Computed values

r²SCANh gives monoclinic Ag3GaP2O8 in C2/m (keeping the Na3GaP2O8 lattice) a theoretical bandgap of 2.95 eV. r2SCAN meta-GGA predicts that orthorhombic BaCu2 in Cmmm has a theoretical bandgap of 0.00 eV. M05-2X predicts that rhombohedral CsRbK2ZnAs2 in R3m has a theoretical bandgap of 3.01 eV. r2SCAN meta-GGA gives Rb2PoCl6 in Fm-3m a theoretical bandgap of 3.53 eV. HSE06 hybrid DFT predicts that Ga2B2P3Sb in R3m has a theoretical bandgap of 1.24 eV. HISS predicts that rhombohedral ordered Cd0.6Zn0.4Se0.4Te0.6 in R3m has a theoretical bandgap of 1.56 eV. AM05 predicts that CuPt in P4/nmm has a theoretical bandgap of 0.00 eV. r2SCAN meta-GGA predicts that orthorhombic ScYN2 in Pmmn has a theoretical bandgap of 0.46 eV. HSE06 hybrid DFT gives rhombohedral ordered In0.25Ga0.25Al0.5P in R3m a theoretical bandgap of 1.86 eV. In experiments on NaSnAs (P63mc), the band gap is 0.65 eV (powder, diffuse reflectance). DFT-LDA predicts that NaSnAs in R3m has a theoretical bandgap of 0.29 eV. In experiments on Cd0.25Zn0.75O (alloy, P63mc), the band gap is 2.46 eV (film, near-band-edge luminescence). HSE06 hybrid DFT predicts that rhombohedral ordered Cd0.25Zn0.75O in R-3m has a theoretical bandgap of 1.98 eV. rev-vdW-DF2 gives orthorhombic MoGeSi in Cmmm a theoretical bandgap of 0.00 eV. RS-DDH gives orthorhombic Ag3VS2Se2 in Cmm2 a theoretical bandgap of 1.89 eV. HSE06 hybrid DFT predicts that rhombohedral ordered In0.4Al0.6P in R-3m has a theoretical bandgap of 0.00 eV. evGW0@r²SCAN predicts that trigonal ordered Mg0.25Hg0.5Zn0.25Te in P3m1 has a theoretical bandgap of 0.89 eV. GGA-PBEsol gives tetragonal BaRuSb in P4/nmm a theoretical bandgap of 0.00 eV.